{"formula": "FeSO₄(1 0 0)", "sg": "Pmn2₁", "case": "5.9 Å film", "xc": "GAM", "remark": "not the ground state; doubtful: it includes the strain energy of another functional's geometry", "surface energy [J/m²]": 0.32}
{"formula": "ordered Cd₀.₂₅Hg₀.₇₅Se", "sg": "I4̄2m", "case": "I_Se defect, 1 in 16", "xc": "HSE06 hybrid DFT", "substitution energy [eV]": 0.42}
{"formula": "Zn₂Cd₃SSe₄(112̄0)", "sg": "R3m", "case": "8.3 Å film", "xc": "r²SCAN+D4", "surface energy [J/m²]": 0.45}
{"formula": "Sb₄Te₃SeBr₄", "sg": "P3m1", "xc": "r²SCAN+D3(BJ)", "mean electron effective mass [electron masses]": 0.23}
{"formula": "GdKTe₂", "sg": "R3̄m", "xc": "r2SCAN meta-GGA", "calculated band gap [eV]": 1.40}
{"formula": "Y2ZnGa3", "sg": "P3m1", "case": "(11-20) surface, 4.3 Å film", "xc": "r2SCAN meta-GGA", "work function [eV]": 3.56}
{"formula": "Ba2Zn4Ga3Si", "sg": "P-4m2", "case": "neutral Ga vacancy (5-fold site), 30-atom cell", "xc": "DFT (PBEsol)", "density of states within about 0.4 eV of the Fermi level [states/eV per atom]": 0.460}
{"formula": "Ru₄TaHf₃", "sg": "P4/mmm", "case": "V_Ta⁰ defect, 32-atom cell", "xc": "SCAN+rVV10", "density of states within about 0.4 eV of the Fermi level [states/eV per atom]": 0.200}
{"formula": "Ti3Pd2PtIn3", "sg": "P-62m", "xc": "r2SCAN meta-GGA", "remark": "doubtful: the cell and its end members may not have kept one structure", "energy of mixing from TiPdIn and TiPtIn in the P-62m structure [meV/atom]": 12.23}
{"formula": "TiSn₂O₄", "sg": "P4₂/mbc", "case": "Hf_Sn defect, 1 in 8", "xc": "RS-DDH", "net spin moment of the cell [μB]": 2, "largest spin moment on one atom [μB]": 0.476}
{"formula": "IrBaCsH₆(1 1 0)", "sg": "F4̄3m", "case": "8.8 Å film", "xc": "vdW-DF", "electron affinity [eV]": 1.40}
{"formula": "Ni₅PdFe₄Mn₂", "sg": "P2/m", "case": "V_Fe⁰ defect (next to 2 Fe, 2 Mn and 8 Ni), 24-atom cell", "xc": "optPBE-vdW", "density of states within about 0.4 eV of the Fermi level [states/eV per atom]": 1.142, "spin polarisation near the Fermi level [%]": -3.52, "net spin moment of the cell [μB]": 35.16, "largest spin moment on one atom [μB]": 3.238}
{"formula": "NiPt₈", "sg": "I4/mmm", "xc": "PBEsol+DMFT", "calculated band gap [eV]": 0.00}
{"formula": "La₅Mg₄Ca(1 1 0)", "sg": "P4/mmm", "case": "11.1 Å film", "xc": "r2SCAN meta-GGA", "remark": "doubtful", "density of states within about 0.2 eV of the Fermi level [states/eV per atom]": 1.163}
{"formula": "Ni₂PdCo₃", "sg": "P4/mmm", "xc": "vdW-DF2", "net magnetic moment [μB per atom]": 1.12}
{"formula": "Pb4SSe3", "sg": "P21/m", "case": "(100) surface, 8.6 Å film", "xc": "TASK", "calculated smallest direct gap [eV]": 2.145}
{"formula": "CoBaP₂O₇", "sg": "P1̄", "measured": "a = 5.323 Å (diffraction, on the paper's own axes)", "xc": "HSE06 hybrid DFT", "lattice constant a [Å]": 5.334, "lattice constant b [Å]": 7.479, "lattice constant c [Å]": 7.609}
{"formula": "Mn₂SrGe₂", "sg": "Fmmm", "xc": "r2SCAN meta-GGA", "net magnetic moment [μB per atom]": 1.59}
{"formula": "rock-salt TiN", "case": "Ni_Ti defect, 1 in 16", "xc": "HSE06 hybrid DFT", "substitution energy [eV]": 3.53}
{"formula": "Y₂BaS₃", "sg": "P3̄m1", "case": "Sc_Y defect, 1 in 8", "xc": "r2SCAN meta-GGA", "substitution energy [eV]": 0.61}
{"formula": "Ga₆Cu₆Zr", "sg": "C2/m", "case": "V_Cu⁰ defect (site 1 of 2), 26-atom cell, from the pure elements", "xc": "DFT (PBEsol)", "formation energy [eV]": 0.83}
{"formula": "Cd₄Rb₂Cs₂SbAs₃", "sg": "I4mm", "xc": "r2SCAN meta-GGA", "mean electron effective mass [electron masses]": 0.21}
{"formula": "Ruddlesden-Popper SnBa₂O₄", "sg": "I4/mmm", "case": "Cd_Sn defect, 1 in 5", "xc": "r2SCAN meta-GGA", "net spin moment of the cell [μB]": 2, "largest spin moment on one atom [μB]": 0.314}
{"formula": "BiUTe(1 0 0)", "sg": "P4/nmm", "case": "6.5 Å film", "xc": "vdW-DF2", "work function [eV]": 4.46}